DFT results

formula  space group  case  theory  calculated lowest direct bandgap [eV]  experiment
Ca2ZrTiO6  P4/mmm  at 9 GPa  DFT (PBE)  1.985  -
BaCaHf2O6  P4/mmm  at the lattice parameters of SrCaHf2O6  PBE0@PBE  6.283  -
ordered Ge0.125Si0.875  C2/m  (010) in-plane biaxial strain of +0.75%  HSE06@PBE  1.178  -
AlGa3O6  Cm  -  PBE+D3(BJ)  2.803  Al0.5Ga1.5O3 (alloy, monoclinic beta, C2/m): band gap 5.15 eV (film, XPS energy loss onset)